First-principles data

B1 ScS, uniaxially strained by +2.25% along [110] by PBEsol => cell volume per atom 17 Å³ per atom; vs observed: unstrained ScS (Fm-3m): volume 17.23 Å³/atom (diffraction)
tetragonal CsO2 (space group I4/mmm) by PBEsol => cell volume per atom 22 Å³ per atom; vs observed: volume 24.55 Å³/atom (diffraction)
TiNb<sub>2</sub>CN<sub>2</sub> (space group P-6m2) by r2SCAN => cell volume per atom 11 Å³ per atom
famatinite-type In<sub>0.25</sub>Ga<sub>0.75</sub>P by LDA => cell volume per atom 21 Å³ per atom
magnesite (MgCO3) (space group R-3c) by PBE => cell volume per atom 10 Å³ per atom; vs observed: volume 9.30 Å³/atom (diffraction)
Ta<sub>7</sub>W (space group Im-3m) by PBEsol => cell volume per atom 17 Å³ per atom
Cu<sub>3</sub>AlIn<sub>2</sub>O<sub>6</sub> (space group C2/m) by PET-OMAD-S (machine-learned potential) => cell volume per atom 12 Å³ per atom
C15 ScAl2 (space group Fd-3m) by r2SCAN => cell volume per atom 18 Å³ per atom
Ta<sub>2</sub>CuAl<sub>5</sub> (space group P4/mmm) by r2SCAN+D3(BJ) => cell volume per atom 15 Å³ per atom
NbC (space group P6<sub>3</sub>/mmc) by r2SCAN => cell volume per atom 11 Å³ per atom; vs observed: NbC (Fm-3m): volume 11.16 Å³/atom (diffraction)
Mg<sub>2</sub>La (space group Fd-3m) by PBEsol => cell volume per atom 27 Å³ per atom; vs observed: volume 28.49 Å³/atom (295 K, diffraction)
B2 CoAl, uniaxially strained by -2% along [001] by optB88-vdW => cell volume per atom 11 Å³ per atom